Computed values

Crystal; Space group; System; Functional; Remark; Result; lab value
Li₂AgH₃; C2/m, no. 12; -; SevenNet-0+D3(BJ) (machine-learned potential); without LO-TO splitting; highest zone-center phonon 932 cm-1; -
HfWTi₃C₅; R3m, no. 160; biaxial ε_∥ = -0.5%, (0001) plane; PET-OMat-S (machine-learned potential); -; volume 11 Å³/atom; -
Ga₂InB₃N₆; P3m1, no. 156; -; PET-OMat-S (machine-learned potential); -; lowest optical phonon at the zone centre (negative if imaginary) 66.06 cm⁻¹; -
Ga₃ScO₆; R-3, no. 148; 50% unlike-species pairs, R-3 ordering; r2SCAN+D3(BJ); doubtful; hole mass (harmonic mean over directions) 2.014 m_e; -
Sn₂S₃Te; Ima2, no. 46; -; DFT (PBE); -; formation energy -0.3 eV/atom; -
Mn2S3; R-3c; -; revTPSS; -; "density of states within about 0.2 eV of the Fermi level 0.493 states/eV per atom; largest spin moment on one atom 2.292 μB"; -
PZT 50/50; Pmm2, no. 25; -; DFT (r2SCAN); doubtful; electron effective mass 1.16 m_e; -
In3GaSb4; P-43m; -; DFT (PBE); -; bulk modulus 38 GPa; -
MgAl₂TiO₆; P4/mmm, no. 123; -; SCAN; -; formation energy -2.7 eV/atom; -
SiGe; C2/c, no. 15; -; WC; doubtful: it includes the strain energy of another functional's geometry; energy relative to the Pmma order -3.358 meV/atom; -
Sr2CoNi2F10; C2/m; -; DFT (r2SCAN); -; magnetic moment 0.0 μB/atom; -
ZnAl₂P₂I₂; R3m, no. 160; at 1 GPa; r2SCAN+rVV10; -; density of states within about 0.4 eV of the Fermi level 0.321 states/eV per atom; -
La₂ScGaO₆; P4/mmm, no. 123; -; DFT (PBE); -; formation energy -3.0 eV/atom; -
trigonal Te; P3121; -; DFT (LDA); doubtful; "elastic constant C44 49.86 GPa; Poisson's ratio (Hill average) 0.243; longitudinal speed of sound in a polycrystal 3.352 km/s; transverse speed of sound in a polycrystal 1.953 km/s; elastic Debye temperature 204.4 K"; C44 = 31.4 GPa (trigonal, adiabatic), Poisson's ratio = 0.33 (hexagonal), longitudinal speed of sound = 2610 m/s, transverse speed of sound = 1.41 km/s (polycrystal, 98% dense, ultrasonic pulse-echo), Debye temperature = 153 K (low-temperature value)
SnC₇; P-43m, no. 215; -; DFT (PBE); -; bulk modulus 265 GPa; -
cesium silver indium chloride double perovskite; -; -; PET-OMat-S (machine-learned potential); -; volume 30 Å³/atom; volume = 28.68 Å³/atom (213 K, diffraction)
Ta₄WTiC₆; C2/m, no. 12; -; DFT (r2SCAN); -; density of states within about 0.4 eV of the Fermi level 0.310 states/eV per atom; -
tin disulfide; Pa-3, no. 205; -; optB88-vdW; without LO-TO splitting; highest zone-center phonon 283 cm-1; SnS2 (P-3m1): highest zone-centre phonon = 339 cm⁻¹ (single crystal, room-temperature far-infrared reflectivity)
GaAlSb₂; Cm, no. 8; +0.8% [001] uniaxial strain; DFT (LDA); -; "energy relative to the unstrained cell 0.369 meV/atom; uniaxial stress, positive in tension 0.549 GPa"; -
ilmenite-type manganese metastannate; R-3, no. 148; biaxial ε_∥ = -3%, (0001) plane; DFT (PBE); -; "largest spin moment on one atom 4.412 μB; energy relative to the unstrained cell 21.01 meV/atom; mean in-plane stress, positive in tension -8.883 GPa"; -
antimony telluride; -; freestanding sheet, biaxial strain ε_∥ = +1.5%; hybrid DFT (HSE06); -; theoretical smallest direct gap 1.123 eV; -
cubic perovskite lead metastannate; -; +1% [001] uniaxial strain; vdW-DF-C09; doubtful; hole mass (harmonic mean over directions) 1.520 m_e; -
rutile hafnium oxide; -; biaxial ε_∥ = +2.4%, (001) plane; HSE06@PBE; -; theoretical band gap 5.6 eV; unstrained HfO2 (monoclinic, P21/c): band gap = 5.54 eV (single crystal, optical measurement quoted from earlier work)
Li₂NiOF₂; P4/nmm, no. 129; -; DFT (r2SCAN); -; magnetic moment 0.0 μB/atom; -
SnBiSbSe₄; R3m, no. 160; +2% [0001] uniaxial strain; DFT (r2SCAN); -; volume 28 Å³/atom; -
CoZnV₄O₈; I-4, no. 82; -; PBE+U; -; largest spin moment on one atom 2.660 μB; -
ZrPdNi2Si4; Pm; +4.5% biaxial strain in the (001) plane; DFT (PBEsol); -; volume 14 Å³/atom; -
tetragonal calcium titanate; I4/mcm, no. 140; +2.4% biaxial strain parallel to (001), zero out-of-plane strain; rigid-ion Morse (force field); -; "energy relative to the unstrained cell 14.60 meV/atom; mean in-plane stress, positive in tension 8.127 GPa"; -
CdHgZnS3; P3m1; -; Stillinger-Weber (force field); without LO-TO splitting; highest zone-center phonon 445 cm-1; -
potassium monofluorophosphate; Pnma, no. 62; -1.2% [100] uniaxial strain; PET-OMat-S (machine-learned potential); -; volume 17 Å³/atom; unstrained K2PO3F (Pnma): volume = 16.29 Å³/atom (diffraction)
TaNbP₂; Pmm2, no. 25; +1% [010] uniaxial strain; DFT (PBEsol); -; "longest distance from Nb to its first shell of neighbours 2.527 Å; mean transverse strain -0.319 %"; -
Ta₂WPtSi₄; Pm, no. 6; -0.75% [010] uniaxial strain; DFT (PBE); -; "longest distance from W to its first shell of neighbours 2.628 Å; mean transverse strain 0.355 %"; -